DFT results

We ran MACE-MPA-0+D3(BJ) (machine-learned potential) on Mg3Zn4O7 (Imm2) and found that its bulk modulus is 132 GPa. We ran SCAN on Nb3Al5 (Pmmm, #47) and found that its density of electronic states g(E) within roughly 0.2 eV on either side of the Fermi level is 0.495 states/eV per atom. We ran r2SCAN+rVV10 on InGaAlN3 (Cm, #8) (under biaxial strain of +2.4% in the (010) plane) and found that its theoretical lowest direct bandgap is 1.162 eV. When RbBC7 (Amm2, #38) (cell parameters taken from CsBC7) is calculated with PBEsol, the mean distance to the closest neighbouring atom is 1.644 angstrom and the Rb-site bond length averaged over the 12 nearest neighbours is 3.316 angstrom. We ran PBE on a 2D form of TiTe2 and found that its WF is 4.9 eV. When tetragonal TlInTe2 (I4/mcm, #140) is calculated with HSE06@PBE, the theoretical energy band gap is 1.0 eV. Measurements on it find a band gap of 0.86 eV (indirect). We ran MACE-MPA-0 (machine-learned potential) on Ba3CdSn4O12 (Pmm2) and found that its mean atomic volume is 14 A^3/atom. When ScLuGa2O6 (P-3m1) (at 5 GPa) is calculated with PBEsol, the lattice constant a is 3.326 angstrom, the length of lattice vector c is 11.55 angstrom, the crystallographic density Dx is 6.830 g/cm3, the mean distance to the closest neighbouring atom is 1.963 angstrom and the Ga-site bond length averaged over the 5 nearest neighbours is 1.917 angstrom. We ran revPBE+D3(BJ) on Ag2Cl (P-3m1, #164) and found that its DOS at the Fermi level is 0.159 states/eV per atom, its average vF is 9.246 10⁵ m/s, its isotropic shear modulus μ (Hill approximation) is 19.51 GPa, its aggregate Young's modulus Y (VRH) is 53.47 GPa, its elastic stiffness c11 is 85.00 GPa and its elastic stiffness c12 is 42.64 GPa. When ordered Sn0.5Ge0.5 (P-6m2, #187) is calculated with PBEsol, the lattice constant a is 4.306 angstrom, the length of lattice vector c is 7.105 angstrom, the crystallographic density Dx is 5.571 g/cm3, the mean distance to the closest neighbouring atom is 2.559 angstrom, the minimum first-shell coordination distance d_min of Sn is 2.643 angstrom and the d_max from Sn to its first coordination shell is 2.835 angstrom. We ran PBEsol on MnFeNi2 (Pmmm, #47) ([001], [010] shear strain component = +3.38%) and found that its magnetic moment is 0.0 μ_B/atom. When AlBN2 (P-3m1, #164) (at a pressure of 3 GPa) is calculated with revPBE+D3(BJ), the mean atomic volume is 11 A^3/atom. When MoCo2 (Fd-3m, #227) is calculated with PET-OMat-S (machine-learned potential), the mean atomic volume is 12 A^3/atom. When Si3Ge2Sn (Imm2, #44) is calculated with PBEsol (remark: doubtful: the gap is so narrow that the bands may be crossed or inverted), the theoretical lowest direct bandgap is 0.023 eV. When wurtzite AlP (P63mc) (at 1 GPa) is calculated with PBEsol, the mean atomic volume is 20 A^3/atom. We ran LDA on HfZr2NbO8 (I-4) (-3% uniaxial strain along [001]) (remark: doubtful) and found that its density of electronic states g(E) within roughly 0.4 eV on either side of the Fermi level is 0.327 states/eV per atom. We ran RPBE+D3 on Li2Sr6SbAsO12 (R-3, #148) and found that its theoretical energy band gap is 3.4 eV. When VTiCN (P4/mmm, #123) is calculated with PET-OMAD-S (machine-learned potential), the wavenumber of the lowest-lying optical phonon at the Brillouin zone centre (negative if imaginary) is 228.8 cm^-1. We ran PET-OMat-S (machine-learned potential) on Hf3V2N5 (Immm, #71) and found that its wavenumber of the lowest-lying optical phonon at the Brillouin zone centre (negative if imaginary) is 94.19 cm^-1. We ran CHGNet 0.3.0 (machine-learned potential) on LaYAl2S6 (R32, #155) (under biaxial strain of -2.4% in the (0001) plane) and found that its strain energy is 8.132 meV per atom and its avg. in-plane stress (+ = tension) is -2.542 GPa. We ran revPBE on a 2D form of PtTe2 (both in-plane lattice constants changed by +1%) and found that its electron affinity (EA) is 4.0 eV. We ran PET-MAD-S 1.6 (machine-learned potential) on Mg2MoAs2F (P-6m2, #187) and found that its elastic stiffness c44 is 16.73 GPa. When Si3N4 (Fd-3m, #227) (cell parameters taken from Ge3N4) is calculated with PBE, the theoretical lowest direct bandgap is 2.679 eV. Experiment gives unstrained Si3N4 (c (cubic), Fd-3m) a band gap of 4.8 eV. We ran PBEsol on Al5C3N (P63/mmc, #194) (-2% axial strain in the [0001] direction) and found that its static dielectric constant ε0 is 17. We ran HSE06@PBE on ordered In0.5Ga0.5N (F-43m, #216) and found that its theoretical energy band gap is 1.1 eV. Experiment gives In0.5Ga0.5N (alloy, wurtzite, P63mc) a band gap of 1.75 eV (film, 295 K, optical absorption). When tetragonal Mo2B (I4/mcm, #140) (under biaxial strain of +2% in the (001) plane) is calculated with LDA, the density of electronic states g(E) within roughly 0.2 eV on either side of the Fermi level is 0.769 states/eV per atom. We ran PBEsol on L10 FePt and found that its mean atomic volume is 13 A^3/atom. As measured, FePt (P4/mmm) has a volume of 13.80 Å³/atom (diffraction). We ran PET-OMat-S (machine-learned potential) on ordered CaZrSe1.5Te1.5 (Amm2, #38) and found that its formation energy from the elements is -1.2 eV atom⁻¹. We ran PBE on ordered In0.75Al0.25Sb0.75As0.25 (Pm, #6) and found that its minimum first-shell coordination distance d_min of As is 2.617 angstrom and its d_max from As to its first coordination shell is 2.740 angstrom. We ran PBE+D3 on AuCl (P63mc, #186) (remark: without LO-TO splitting) and found that its highest Γ-point phonon frequency is 307 cm^-1. When SnMgGe2N4 (Cm, #8) is calculated with PET-MAD-S 1.6 (machine-learned potential), the wavenumber of the lowest-lying optical phonon at the Brillouin zone centre (negative if imaginary) is -107.4 cm^-1. We ran r2SCAN on LaRh3B (Pm-3m) and found that its wavenumber of the lowest-lying optical phonon at the Brillouin zone centre (negative if imaginary) is 92.33 cm^-1.